With GGA-PBEsol, we obtain for InCu6Ge (Pmm2) a heat of formation of -0.01 eV/atom.

With r2SCAN-L, we obtain for GaInMg3O6 (R3m) (element: Ga) a mean ⁷¹Ga shielding constant σ_iso of 1594 ppm and a spread of ⁷¹Ga shielding across sites of 0 ppm.

Calculations on AlHg2AgSe4 (I-4) with r2SCAN+rVV10 yield a net magnetization of 0.00 μ_B/atom.

With the study of adsorption in HSE06 (starting from r2SCAN's structures), we obtain for the (001) surface of BaRu2B2 (I4/mmm) a ΔE_H* (HSE06) of -0.07 eV.

With r²SCAN, we obtain for the Va_N^× defect in Zn3Hf3N (Fd-3m) (N-rich) a defect formation enthalpy ΔHf of 4.18 eV.

With r2SCAN+rVV10, we obtain for In4Zr3Li (P4/mmm) a density of 7.43 g cm⁻³, an energy above the convex hull of competing phases of 4 meV/atom, an atomization energy per atom of 4.20 eV/atom and a D(EF) of 0.49 per eV per atom.

With r2SCAN+rVV10, with faces that a learned potential relaxed and DFT didn't, we obtain for Mo2Er2C3 (C2/m) an E_f (5 nm NP, from slabs relaxed by MLIP, not DFT) of -0.260 eV/atom.

Calculations on AgZn2InTe4 (I-4) with derived from a search for surface states (r2SCAN+rVV10) yield a surface band gap as a percentage of the bulk gap at the semi-local level of 100 %.

With the study of doping limits (r2SCAN, against HSE06's band edges), we obtain for chalcopyrite GaCuTe2 an n-type pinning energy below the CBM of 0.611 eV and a p-type doping limit above the VBM of -0.38 eV.

Calculations on the (2 1 1) Os2TaSc surface (Fm-3m) with r²SCAN yield a surface formation energy of 3.18 J m-2.

With r2SCAN+rVV10, we obtain for Sn2Rh (I4/mcm) a V/N of 19.5 A^3/atom. As measured, it has a volume of 19.37 Å³/atom (diffraction).

Calculations on Bi16Al31PdSb16 (C2) with r2SCAN+rVV10 yield an unsigned degree of spin polarisation at EF of 0.00 % and an energy advantage of parallel spin alignment over the best alternative arrangement of -5 meV per magnetic atom.

With r²SCAN, we obtain for Zn2NiTi (Fm-3m) a heat of formation of -0.23 eV/atom.

With HSE, we obtain for C6H4SBr2 (P21/c) a calculated minimum direct band gap of 4.21 eV and a bandgap calculated with spin–orbit coupling (SOC) of 3.96 eV.

Calculations on the (11-20) VMg4Ca7O12 surface (P3m1) with r²SCAN yield a surface formation energy of 1.21 J m-2.

With r²SCAN, we obtain for the (001) surface of La9Bi5O5 (P4/n) (remark: on (001), next to La) an activation barrier Ea for H2(ads) dissociation calculated with the r2SCAN functional of 0.62 eV, a H2 dissociation barrier starting from the gas-phase molecule at the r2SCAN level of 0.536 eV, a r²SCAN co-adsorption energy of adjacent H2 fragments of -0.63 eV and a H2 dissociation TS energy (r2SCAN) of 0.54 eV.